{"compound": "cubic Mg2HfSnO6", "space_group": "Fm-3m", "system": "pressure: 4.5 GPa", "method": "DFT-r2SCAN", "cell volume per atom [Å^3/atom]": 12.6}
{"compound": "Ta3VW2N6", "space_group": "Pmm2", "system": "+1.5% biaxial strain in the (001) plane", "method": "PET-OMAD-S (machine-learned potential)", "cell volume per atom [Å^3/atom]": 10.3}
{"compound": "rhombohedral Hf2CN", "space_group": "R-3m", "method": "SevenNet-l3i5 (machine-learned potential)", "cell volume per atom [Å^3/atom]": 12.1}
{"compound": "L10 NiFe", "method": "DFT-PBE", "cell volume per atom [Å^3/atom]": 11.3, "measured": "volume 11.49 Å³/atom (diffraction)"}
{"compound": "violarite (FeNi2S4)", "space_group": "Fd-3m", "system": "-0.75% biaxial strain in the (111) plane", "method": "DFT-PBEsol", "cell volume per atom [Å^3/atom]": 14.0, "measured": "unstrained FeNi2S4 (Fd-3m): volume 15.14 Å³/atom (diffraction)"}
{"compound": "monoclinic Pb4SSeTe2", "space_group": "C2/m", "method": "DFT-PBE", "cell volume per atom [Å^3/atom]": 31.6}
{"compound": "alpha-Al2O3", "method": "PBE+D3(BJ)", "cell volume per atom [Å^3/atom]": 8.6, "measured": "volume 8.50 Å³/atom (diffraction)"}
{"compound": "tetragonal Pb3Zn3S2Se4", "space_group": "P4mm", "method": "WC", "cell volume per atom [Å^3/atom]": 23.5}
{"compound": "Bi3Sb", "space_group": "Pm", "system": "+2.25% uniaxial strain along [001]", "method": "DFT (LDA)", "cell volume per atom [Å^3/atom]": 33.7}
{"compound": "PdNiSi2", "space_group": "P21", "system": "-0.5% biaxial strain in the (010) plane", "method": "PET-OMAD-S (machine-learned potential)", "cell volume per atom [Å^3/atom]": 12.6}
{"compound": "Ba4MgZnAs4", "space_group": "I222", "system": "-2.25% biaxial strain in the (001) plane", "method": "DFT-PBE", "cell volume per atom [Å^3/atom]": 31.1}
{"compound": "trigonal GeTi3O8", "space_group": "P312", "system": "uniaxially strained by -1.5% along [0001]", "method": "DFT-r2SCAN", "cell volume per atom [Å^3/atom]": 22.9}
{"compound": "orthorhombic RhCu2Al3", "space_group": "Fmm2", "system": "pressure: 2.5 GPa", "method": "PET-OMat-S (machine-learned potential)", "cell volume per atom [Å^3/atom]": 13.9}
{"compound": "tetragonal Li2PbGeS4", "space_group": "I-4", "system": "(001)-plane biaxial strain: -1%", "method": "DFT-PBEsol", "cell volume per atom [Å^3/atom]": 23.6}
{"compound": "rhombohedral ordered ZnS0.75Se0.25", "space_group": "R3m", "method": "PET-OMat-S+D3(BJ) (machine-learned potential)", "cell volume per atom [Å^3/atom]": 20.2}
{"compound": "trigonal NiZnGa2", "space_group": "P-3m1", "method": "DFT-PBEsol", "cell volume per atom [Å^3/atom]": 15.5}
{"compound": "IrV3O6", "space_group": "R3m", "system": "-1.5% biaxial strain in the (0001) plane", "method": "DFT-PBE", "cell volume per atom [Å^3/atom]": 21.1}
{"compound": "trigonal Sn2GeTe3", "space_group": "P-3m1", "method": "PET-MAD-S 1.6 (machine-learned potential)", "cell volume per atom [Å^3/atom]": 30.5}
{"compound": "rhombohedral V3NiSi4", "space_group": "R3", "method": "DFT-PBEsol", "cell volume per atom [Å^3/atom]": 12.5}
{"compound": "orthorhombic LiCaVO4", "space_group": "Cmcm", "method": "PBE+U", "cell volume per atom [Å^3/atom]": 13.2}
{"compound": "K2NiF4-type Sr2HfO4", "system": "uniaxially strained by -1% along [100]", "method": "PET-OMAD-S (machine-learned potential)", "cell volume per atom [Å^3/atom]": 14.9}
{"compound": "VCo2Pb", "space_group": "Fm-3m", "method": "DFT-PBE", "cell volume per atom [Å^3/atom]": 14.4}
{"compound": "monoclinic In2Ga2SbBi3", "space_group": "Pm", "method": "DFT-PBEsol", "cell volume per atom [Å^3/atom]": 27.0}
{"compound": "Pd4GeSi3", "space_group": "R3", "method": "SevenNet-0 (machine-learned potential)", "cell volume per atom [Å^3/atom]": 15.0}